Calculated properties

At the PET-OMat-S (machine-learned potential) level, NbInBi (Cc) shows a formation energy per atom of 0.05 eV per atom.

At the r²SCAN level, HfGeTiO6 (Imm2) shows a ρ_calc of 7.539 g/cm³, a mean NN distance of 2.030 angstrom, a cell parameter a of 3.530 angstrom, a unit-cell parameter b of 4.875 angstrom, a c-axis length of 10.11 angstrom and an avg. NN distance at the Ge site (8 neighbors) of 2.072 angstrom.

At the PW91 level, NbAg7 (Im-3m) shows a D(E) averaged from about 0.2 eV below to about 0.2 eV above E_F of 1.648 states/eV per atom.

According to PBE, GaAlO3 (Cm) (+2% uniaxial strain along [010], other dimensions held) has a calculated E_g (direct) of 2.883 eV. Measurements on GaAlO3 (alloy, R-3c) find a band gap of 6.45 eV (film, XPS energy-loss onset).

At the r²SCAN level, LaLuTaNbO8 (P2) (-1% biaxial strain in the (010) plane) shows a m_e* of 3.05 m₀.

According to PBE, FeB-type titanium monosilicide (Pnma) (at 4 GPa) has a volume per atom of 14.5 Å³/atom.

According to PBE, CeCu2Ge2 (I4/mmm) (remark: doubtful) has a D(E) averaged from about 0.2 eV below to about 0.2 eV above E_F of 1.258 states/eV per atom and a DOS spin polarization near E_F of 72.51 %.

According to PBE, α-lanthanum carbide (at 8 GPa) has a cell parameter a of 3.833 angstrom, a c-axis length of 6.467 angstrom, a ρ_calc of 5.695 g/cm³, a mean NN distance of 1.724 angstrom, a smallest first-neighbour distance of carbon of 1.293 angstrom and a maximum first-shell bond length around carbon of 1.293 angstrom. Experimentally, LaC2 (I4/mmm) at ambient pressure has a = 3.934, c = 6.572 Å (diffraction). Experimentally, LaC2 (α, tetragonal, I4/mmm) at ambient pressure has a density of 5.35 g/cm³ (X-ray).